DFT results

AsSSn2 (R-3m), compare: mixture by PBE against the same mixture → formation energy from competing phases (GGA-PBE) 74 meV atom⁻¹
Cl2CsCu2I (P2_1/m) by r2SCAN+rVV10 → total magnetic moment per atom 0.00 Bohr magnetons per atom
F6O11Tc4 (P-1) by r2SCAN+rVV10 with independent particles and HSE06's gap, where absorption reaches 1 per μm (remark: 0.38 eV above the gap) → optical absorption edge taken at α = 1 μm⁻¹ 3.46 eV
CaPb2S4Sr (P4/nmm) by r²SCAN → atomic volume 26.1 Å³/atom
Sr3LuAlO6 (R-3c) by r2SCAN, of the electrons alone, at long wavelengths → optical index n 1.911, birefringence 0.079
AuCu3-type Bi3La by r2SCAN+rVV10 → total magnetic moment per atom 0.00 Bohr magnetons per atom
CdP4 (P2_1/c) by HSE06 → theoretical Eg (direct) 1.22 eV, theoretical density 3.80 g/cm^3; vs measured: band gap 0.91 eV, density 3.9 g/cm³ (monoclinic)
OsSb2Zr6 (P-62m) by PBEsol → total magnetic moment per atom 0.00 Bohr magnetons per atom